compound, symmetry, system, experimental value, functional, remark, result
W2MoO9, Cmmm, -2.4% [010] uniaxial strain, -, PBE, doubtful: the gap is so narrow that the bands may be inverted, reciprocal of the direction-averaged inverse hole effective mass 1.850 m0
O, P3_221, -, -, r2SCAN+D3(BJ), -, mean atomic volume 11.6 A^3/atom
NbTa2C3, P-3m1, -, -, r2SCAN, -, ρ 12.14 g cm⁻³; ⟨dNN⟩ 2.229 Å; unit-cell edge length a 3.160 Å; unit-cell parameter c 15.52 Å; average Nb-site bond length (6 nearest neighbors) 2.250 Å
anatase TiO2, I4_1/amd, at 3 GPa, TiO2 (I41/amd) at ambient pressure: volume 11.36 Å³/atom (diffraction), PBE, -, mean atomic volume 11.5 A^3/atom
CoAg, P-6m2, ↑↓↑↓ spin stacking of (10-11) planes, -, PBEsol, -, calculated Eg 0.00 eV
LiCuO4, Amm2, -, -, PBE, -, D(E) averaged from about 0.2 eV below to about 0.2 eV above EF 0.746 states/eV per atom
LuGa3, Pm-3m, -, -, PET-OMat-S (machine-learned potential), -, lowest optical phonon frequency at Γ (imaginary shown as negative) 84.49 1/cm
InAsS4, -, "nanosheet, in-plane εxx = εyy = +4%", -, PBE, -, work function Φ 6.37 eV
TiCl4, P2/c, at the lattice parameters of HfCl4, -, r2SCAN, doubtful, electron effective mass 5.39 m0
YIn7N8, Cmmm, -, -, SevenNet-0 (machine-learned potential), -, bulk modulus 155 GPa
B3 AlSb, -, "+4.5% equibiaxial strain in (111), other strain components zero", unstrained AlSb (F-43m): highest zone-centre phonon 319 cm⁻¹ (infrared reststrahlen reflectivity), PBEsol, without LO-TO splitting, maximum zone-center phonon frequency (no LO-TO splitting) 291 1/cm
CoO, I-4m2, "+2.4% shear, axes [110] and [001]", -, LDA+U, -, net spin moment 0.00 μB per atom
Sn2S2SeTe, P3m1, biaxially strained by -2% in the (0001) plane, -, LDA, -, D(E) averaged from about 0.2 eV below to about 0.2 eV above EF 0.252 states/eV per atom; E_strained − E_unstrained 6.879 meV atom⁻¹; mean in-plane normal stress in the tension-positive convention -2.320 GPa
SiC, Imm2, -, SiC (phase not stated): Debye temperature 1200 K (298 K), PBE, -, ΘD (elastic) 984.9 K
Ni2OTe, P3m1, at the lattice parameters of Mn2OTe, -, PBE, -, D(E) averaged from about 0.2 eV below to about 0.2 eV above EF 1.128 states/eV per atom; spin polarization P close to the Fermi level -4.45 %
TaRuCoAl, P4mm, at 6 GPa, -, MACE-MPA-0 (machine-learned potential), -, lowest optical phonon frequency at Γ (imaginary shown as negative) 140.2 1/cm
CaCoSi2O6 pyroxene, -, +2% [010] uniaxial strain, -, PBEsol, doubtful, longest Ca bond length in the first coordination shell 2.671 Å
Sc2Ru3Cu3C2, P-4m2, -, -, revPBE, doubtful: it includes the strain energy of another functional's geometry, E_form -0.07 eV/atom
CsKSe, F-43m, -, -, PBEsol, -, calculated Eg 1.83 eV
La2MnAlO6, P4/mmm, -, -, LDA, -, largest on-site spin moment 3.106 Bohr magnetons
ordered Sn0.125Ge0.875, Cm, -, "Sn0.125Ge0.875 (alloy, Fd-3m): band gap 0.49 eV (film, 4 K, photoluminescence peak)", PW91, -, calculated Eg 0.00 eV
MgFBr, P63/mmc, "+2.4% uniaxial strain along [1-100], other dimensions held", -, LAK, -, reciprocal of the direction-averaged inverse hole effective mass 1.626 m0; E_strained − E_unstrained 1.269 meV atom⁻¹; σ_uniaxial (tensile > 0) 1.029 GPa
CoNi2Ge6, I4/mmm, +1% biaxial strain in the (001) plane, -, MACE-MPA-0 (machine-learned potential), -, E_strained − E_unstrained 1.790 meV atom⁻¹; mean in-plane normal stress in the tension-positive convention 1.792 GPa
LiCaSb, P4/nmm, biaxially strained by +3% in the (001) plane, -, WC, -, lowest optical phonon frequency at Γ (imaginary shown as negative) 80.73 1/cm
SnCdGe2N4, Cm, -, -, WC, doubtful: it includes the strain energy of another functional's geometry, E_form 0.03 eV/atom
TiV3O8, P2/m, biaxially strained by +1% in the (001) plane, -, r2SCAN, -, longest O bond length in the first coordination shell 2.005 Å; relative change in the (001) interplanar spacing -1.226 %
In3GaSe3S, P3m1, -, -, PBE+D3(BJ), -, E_form -0.51 eV/atom
GaAl7N8, P4/mmm, -, -, PBE, -, calculated smallest valence-to-conduction band gap at the same k-point 3.301 eV
Mg2CdZn5O8, Cm, -, -, r2SCAN, -, calculated Eg 1.33 eV
BaSi6N8, Imm2, "+1.8% shear, axes [001] and [010]", -, r2SCAN, -, ⟨dNN⟩ 1.783 Å; shortest Si nearest-neighbour distance 1.667 Å; longest Si bond length in the first coordination shell 1.766 Å
CaIn2, P6_3/mmc, -, -, PBE, -, D(E) averaged from about 0.2 eV below to about 0.2 eV above EF 0.167 states/eV per atom
Y2InN3, P-3m1, -, -, PET-OMat-S (machine-learned potential), -, bulk modulus 151 GPa